compound; space group; system; method; result; measured
CaSiN₂; P2₁2₁2₁; -; DFT (PBEsol); volumetric mass density 3.38 g cm⁻³; -
Pt₄Al₄H; R3; spin polarisation off; r2SCAN meta-GGA; "volumetric mass density 12.28 g cm⁻³; cohesive energy E_c 5.23 eV atom⁻¹; D(E_F) 0.245 per eV per atom"; -
antiperovskite Ce₃InN; -; -; DFT (PBE); theoretical E_gap 0.00 eV; -
LiPaO₃; Cmcm; -; r2SCAN+rVV10; "volumetric mass density 8.37 g cm⁻³; energy relative to the most stable decomposition products -39 meV per atom; cohesive energy E_c 6.86 eV atom⁻¹"; -
cubic Zr₃N₄; -; -; r2SCAN meta-GGA; volume 11.1 Å3/atom; volume 10.94 Å³/atom (diffraction)
CsCl-type HfPt; -; -; r2SCAN meta-GGA; volume 18.2 Å3/atom; volume 16.85 Å³/atom (diffraction)
Sr₃GdAl₈; R3m; -; r2SCAN meta-GGA; volume 22.6 Å3/atom; -
LuCuGa3; I4mm; interstitial H; BEEF-vdW; "E_bind (single H interstitial) -0.75 eV; effective volume of one added hydrogen atom 4.9 Å3; change in total magnetization of the cell upon insertion of one H atom 0.00 μ_B"; -
LuInO3; R-3; -; HSE06 hybrid DFT; theoretical E_gap 4.41 eV; -
BiCdO₂Cl; P2₁/m; -; r2SCAN+rVV10; "volumetric mass density 6.81 g cm⁻³; energy relative to the most stable decomposition products 35 meV per atom; cohesive energy E_c 3.58 eV atom⁻¹"; -
AlAsO₃; R-3; -; r2SCAN+rVV10; "theoretical difference between the minimum direct gap and the fundamental band gap of the freestanding monolayer 0.37 eV; monolayer ionization potential 6.15 eV; vacuum-level shift from one side of a freestanding layer to the other 0.00 eV; theoretical ΔE_g (free-standing 1L − bulk) 0.98 eV; net sheet magnetisation of a free-standing layer 0 μB per nm²"; -
CeBe₂N₂; I4/mmm; (001) surface plane; r2SCAN meta-GGA; E_vac − E_F 3.29 eV; -